First-principles data

layered Li2MnO3 in C2/m was studied in PBE+U, where its maximum site-projected spin moment equals 2.924 μB. In the lab, Li2MnO3 (C2/m) shows an ordered moment of 2.29 μB (monoclinic layered honeycomb, single crystal, for Mn, 10 K, single-crystal neutron diffraction).
CoAl2O4 in Fd-3m was studied in rSCAN, where its maximum site-projected spin moment equals 2.538 μB. As measured, it has an ordered moment of 2.4 μB (spinel, powder, for Co, 1.6 K, zero-field 59Co NMR with measured hyperfine coupling).
Within r2SCAN, NiV2O3F6 in Cc is found to have a maximum site-projected spin moment of 1.750 μB.
Within r2SCAN, iron(II) bromide in P42/mnm (remark: not the ground state) is found to have a maximum site-projected spin moment of 3.491 μB. As measured, FeBr2 (P-3m1) has an ordered moment of 4.2 μB (for Fe, 4.2 K).
Within PW91, CrNaSe2 in R-3m is found to have a maximum site-projected spin moment of 3.033 μB. In the lab, it shows an ordered moment of 2.3 μB (for Cr, neutron diffraction).
A sheet of NiPS3 was studied in HSEsol (remark: not the ground state), where its maximum site-projected spin moment equals 1.484 μB.
Within HSE06, a sheet of AlVTe4 (remark: not the ground state) is found to have a maximum site-projected spin moment of 1.369 μB.
Within PBE+U, LiNiSn2O6 in C2/c is found to have a maximum site-projected spin moment of 1.520 μB.
LaO6PbV2 in Cmmm was studied in r2SCAN, where its maximum site-projected spin moment equals 1.390 μB.
CdMnS2 in C2/m (+3% biaxial strain parallel to (001)) was studied in PBE, where its maximum site-projected spin moment equals 4.264 μB, its strain energy equals 13.11 meV/atom and its direction-averaged in-plane stress σ_ip (positive for tension) equals 3.628 GPa.
CuO6Zn5 in Cm was studied in PBE, where its maximum site-projected spin moment equals 0.567 μB.
Within LDA+U, sodium ferrate(V) in Pmn21 (-0.8% biaxial strain parallel to (001)) is found to have a maximum site-projected spin moment of 2.464 μB.